First-principles data

| Compound | Symmetry | Case | Functional | Computed band gap [eV] | experiment |
|---|---|---|---|---|---|
| PtS2Cl2 | C2/m | +0.8% uniaxial strain along [010] | HSE06+D3 | 1.31 | - |
| ZnTe | F-43m | - | QSGW | 2.93 | band gap 2.3 eV (zincblende) |
| CdPbP2 | I-42d | on the lattice of CdGeP2 | LDA | 0.32 | - |
| K3Na3SbAs2H3 | R3 | - | HSE06 | 1.45 | - |
| chalcopyrite magnesium germanium diphosphide | - | - | r2SCAN+rVV10 | 1.68 | MgGeP2 (sphalerite, F-43m): band gap 2.0 eV |
| AlGaTeSe2 | Cm | - | HSE06+D3(BJ) | 0.93 | - |
| ZrNbB4 | Pmma | 2 + 2 superlattice | LDA | 0.00 | - |
| Sn2Ge3SeTe4 | R3m | -2.4% biaxial strain in the (11-20) plane | HSE06 | 0.26 | - |
| Ba4Ra2As3I3 | P-1 | - | r2SCAN | 1.51 | - |
| CuZnGaSe3 | Cm | - | LDA | 0.00 | - |
| LiO | P-62m | at 3 GPa | M11 | 9.94 | LiO (P63/mmc) at ambient pressure: optical gap 3.0 eV (powder, 295 K, UV/Vis diffuse reflectance) |
| rhombohedral BaTiO3 | R3m | - | MGGAC | 2.91 | BaTiO3 (P4mm): band gap 3.2 eV (undoped) |
| cubic Tl2SiF6 | Fm-3m | - | PBEsol | 4.77 | - |
| Sr2BiSbO6 | R-3 | at p = 4 GPa | vdW-DF-cx | 2.33 | - |
| AgF2 (argentic fluoride) | P21/c | +1% isotropic strain within the (001) plane | AM05 | 0.00 | unstrained AgF2 (alpha-AgF2, Pbca): band gap 2.2 eV (ceramic, spectroscopic ellipsometry) |
| NaCl-type strontium monosulfide | - | uniaxially strained by +1.6% along [111], zero transverse strain | HSE06 | 3.48 | unstrained SrS (rock salt, Fm-3m): band gap 4.3 eV (indirect) |